Benchmark for ZrTe5 (Cmcm)

Density
- calculated, r2SCAN+D3(BJ): 5.981 g/cm³
- calculated, rev-vdW-DF2: 6.02 g/cm³
- calculated, r2SCAN+D4: 5.87 g/cm³
- calculated, optB86b-vdW: 6.03 g/cm³
- calculated, PBE+D3(BJ): 6.285 g/cm³
- calculated, PBE: 5.41 g/cm³
- calculated, r2SCAN+rVV10: 5.95 g/cm³
- calculated, vdW-DF3-opt2: 6.07 g/cm³
- calculated, r2SCAN: 5.64 g/cm³
- measured: 6.079 g/cm³ (298 K, pycnometry)
- measured: 6.102 g/cm³ (X-ray lattice constants)

Band gap
- calculated, PBEsol: 0.00 eV
- calculated, PBE+D3(BJ): 0.00 eV
- calculated, sX-LDA: 0.00 eV
- calculated, PBE: 0.00 eV
- calculated, rev-vdW-DF2: 0.00 eV
- calculated, LDA: 0.00 eV
- calculated, vdW-DF3-opt2: 0.00 eV
- calculated, r2SCAN: 0.00 eV
- calculated, BEEF-vdW: 0.00 eV
- calculated, HSE06: 0.00 eV
- calculated, rVV10: 0.00 eV
- calculated, optB86b-vdW: 0.00 eV
- calculated, MVS: 0.00 eV
- calculated, vdW-DF-cx: 0.00 eV
- measured: 0.01 eV (single crystal, approximate, chemical vapour transport grown, resistivity peak at 145 K)
- measured: 0.03 eV (optical gap, single crystal, 3e+16 carriers per cm³, low-carrier sample A, absorption onset well above the 6 meV band gap, optical conductivity)
- measured: 0.01 eV (orthorhombic Cmcm, single crystal, 2 K, magneto-optical transmission)

Lattice thermal conductivity at 300 K
- calculated, r2SCAN+rVV10: 2.1 W/(m K)
- measured: 2.2 W/(m K) (thermal conductivity, polycrystal, 295 K, PPMS)